rigid-ion Morse (force field) gives Ba2SrTi3O9 in P4mm, no. 99 (remark: doubtful) an average volume per atom of 12.6 Å^3/atom.

MACE-MPA-0 (machine-learned potential) gives Ti3Ta3Al2C4 in P3m1 (+1% biaxial strain in the (10-10) plane) an average volume per atom of 13.0 Å^3/atom.

PET-OMat-S (machine-learned potential) predicts that PdNiSi2 in P21/m, no. 11 (+1.5% biaxial strain in the (001) plane) has an average volume per atom of 13.8 Å^3/atom.

rev-vdW-DF2 gives Sn5S3Se7 in P3m1, no. 156 (-1.5% biaxial strain in the (0001) plane) an average volume per atom of 24.9 Å^3/atom.

GGA-PBE predicts that Ge2SiN4 in R3m, no. 160 has an average volume per atom of 9.6 Å^3/atom.

PET-OMat-S (machine-learned potential) gives LiMgPdSn-type MnFeCoGe an average volume per atom of 11.5 Å^3/atom.

GGA-PBE gives AlB2-type TiB2 in P6/mmm (at 16 GPa) an average volume per atom of 8.1 Å^3/atom. In experiments on TiB2 (P6/mmm) at ambient pressure, the volume is 8.55 Å³/atom (diffraction).

GGA-PBE predicts that Pb2TiTaO6 in P4/mmm, no. 123 has an average volume per atom of 13.2 Å^3/atom.

GFN1-xTB (tight binding) predicts that CGeSi14 in P-42m, no. 111 has an average volume per atom of 20.5 Å^3/atom.

GGA-PBE predicts that GaAlP2 in P3m1, no. 156 (P3m1 order with 25% unlike pairs) has an average volume per atom of 20.9 Å^3/atom.

PET-OMat-S (machine-learned potential) predicts that BaAg2HfTe4 in Cmm2 (at 4 GPa) has an average volume per atom of 30.9 Å^3/atom.

PBE+D3(BJ) gives HgBiO2 in R-3m, no. 166 an average volume per atom of 19.6 Å^3/atom.

LDA gives Sc2O2Se in I4/mmm an average volume per atom of 14.0 Å^3/atom.

Tersoff (force field) gives Ge3Si in P-4m2, no. 115 (+1% uniaxial strain along [001]) an average volume per atom of 22.0 Å^3/atom.

PET-OMAD-S+D3(BJ) (machine-learned potential) predicts that berndtite (stannic sulfide) in P-3m1, no. 164 has an average volume per atom of 21.0 Å^3/atom.

optB88-vdW gives In4P3Cl3 in P-1, no. 2 (-2% biaxial strain in the (001) plane) an average volume per atom of 25.0 Å^3/atom.

WC predicts that LiHNb2O6 in R3, no. 146 has an average volume per atom of 9.7 Å^3/atom.

PET-OMat-S (machine-learned potential) gives RbLi2SrSe4 in I4mm, no. 107 an average volume per atom of 25.2 Å^3/atom.

PBE+D3(BJ) gives PdNiTe4 in P2/m, no. 10 (+3% biaxial strain in the (001) plane) an average volume per atom of 23.6 Å^3/atom.

GFN1-xTB (tight binding) predicts that PbBiSbTe4 in I-4m2, no. 119 has an average volume per atom of 31.2 Å^3/atom.

PET-OMat-S+D3(BJ) (machine-learned potential) gives Zn2SeTe in P3m1 an average volume per atom of 25.4 Å^3/atom.

EAM (force field) gives hcp Fe in P63/mmc (-3% uniaxial strain along [11-20]) an average volume per atom of 12.2 Å^3/atom. When unstrained Fe (Im-3m) is measured, the volume is 11.73 Å³/atom (diffraction).

GGA-PBE predicts that Sr2HfTiO6 in Pmm2, no. 25 has an average volume per atom of 13.5 Å^3/atom.

LDA predicts that CdPbSTe in R3m, no. 160 has an average volume per atom of 25.5 Å^3/atom.